Crystal	Space group	System	Functional	Remark	Result	measured
Mo2Si	No. 164	-	HSE	-	computed energy gap 0.0 eV	-
Cu3Ga	No. 221	-	RPA@r²SCAN	-	formation energy per atom -0.1 eV per atom	-
2H-tin disulfide	-	+2.25% shear strain between [0001] and [11-20]	HSE06+D3	without LO-TO splitting	top zone-centre optical mode 354 1/cm	unstrained SnS2 (P-3m1): highest zone-centre phonon 339 cm⁻¹ (single crystal, room-temperature far-infrared reflectivity)
LaNa2O6I	No. 148	-2% biaxial strain in the (11-20) plane	HSE	-	computed smallest direct gap 4.724 eV	-
Hf4Ga3Si5	Cm	-	GGA-PBEsol	-	volume per atom 16 Å³ per atom	-
Co3Hf	No. 221	on the lattice of HfIr3	GGA-PBEsol	-	magnetic moment per atom 0.7 μB per atom	unstrained Co3Hf (C15, Fd-3m): saturation moment per atom 0.09 μB
AuPtCa2P2	No. 187	+1.5% biaxial strain in the (001) plane	optPBE-vdW	-	computed energy gap 0.0 eV	-
Al2AgMgSr	No. 44	-	GGA-PBEsol	-	volume per atom 23 Å³ per atom	-